Calculated properties

HSE06 predicts that the (100) surface of K2SnBr4 (C2/m) (12.4 Å film) has an ionization energy of 6.81 eV. PBEsol predicts that the (11-20) surface of MgSc2MnO6 (R-3) (5.3 Å film) has an ionization energy of 5.62 eV. r²SCAN gives the (110) surface of SrSnO3 (Cmcm) (6.1 Å film) an ionization energy of 5.76 eV. In experiments on SrSnO3 (Pnma), the ionisation energy is 7.923 eV (film, 11 nm, in situ UPS). LDA gives a nanosheet of orthorhombic silicon diarsenide (Pbam, No. 55) (3 layers) an ionization energy of 5.11 eV. PBEsol gives the (100) surface of K2Sn3Te5 (C2/m) (6.8 Å film) an ionization energy of 3.68 eV. mTASK predicts that a (11-20) slab of SrAuP (P63/mmc, No. 194) (6.5 Å film) has an ionization energy of 3.51 eV. LDA predicts that the (11-20) surface of Pb2CdSTe2 (P-3m1) (6.5 Å film) has an ionization energy of 4.82 eV. r²SCAN+D3(BJ)-ATM predicts that a nanosheet of BiIn2Sb3Te9 (Cm, No. 8) (1 layer) has an ionization energy of 5.11 eV. HISS predicts that a (001) slab of ZnAs2 (zinc diarsenide) (P43212, No. 96) (9.7 Å film) has an ionization energy of 5.32 eV. PBEsol gives a (10-10) slab of CsMgBr3 (caesium magnesium bromide) (P63/mmc, No. 194) (19.6 Å film) an ionization energy of 5.80 eV. PBEsol predicts that the (100) surface of Al5P3Sb2 (Imm2) (8.1 Å film) has an ionization energy of 5.38 eV. HSEsol gives a (010) slab of beta-YF3-type gadolinium(III) fluoride (10.4 Å film) an ionization energy of 10.53 eV. HSE06 gives a (11-20) slab of In4GaAsSb4 (R3m, No. 160) (4.5 Å film) an ionization energy of 5.24 eV. optPBE-vdW gives a (100) slab of AlSb (aluminium antimonide) (P42/mnm, No. 136) (7.5 Å film) an ionization energy of 4.78 eV. In experiments on AlSb (F-43m), the ionisation energy is 5.2 eV. r²SCAN gives a (11-20) slab of InBiTe2 (R-3m, No. 166) (4.5 Å film) an ionization energy of 4.57 eV. r²SCAN gives the (11-20) surface of MnPbTeO6 (P312) (10.2 Å film) (remark: not the ground state) an ionization energy of 6.61 eV. r²SCAN predicts that the (11-20) surface of GaAl3BAs5 (R3m) (5.8 Å film) has an ionization energy of 4.90 eV. PBEsol+D3 predicts that a (11-20) slab of ordered BaSe0.5Te0.5 (R-3m, No. 166) (19.0 Å film) has an ionization energy of 3.67 eV. PBEsol gives a (110) slab of ordered LiBr0.5I0.5 (I-42d, No. 122) (10.7 Å film) an ionization energy of 6.66 eV. r²SCAN-L gives a film with its surfaces parallel to the (110) planes of MgGeO3 (magnesium metagermanate) (about 8 Å thick) an ionization energy of 6.23 eV. PBEsol predicts that a (11-20) slab of KTlO2 (R-3m, No. 166) (5.2 Å film) has an ionization energy of 4.68 eV. SCAN+rVV10 gives a (11-20) slab of LaAlWO6 (P312, No. 149) (10.1 Å film) an ionization energy of 7.33 eV. HSE06 predicts that a (110) slab of SrIn2I4 (C2/m, No. 12) (13.3 Å film) has an ionization energy of 5.76 eV. PBEsol predicts that a (100) slab of Zr2N2O (I4/mmm, No. 139) (10.0 Å film) has an ionization energy of 4.69 eV.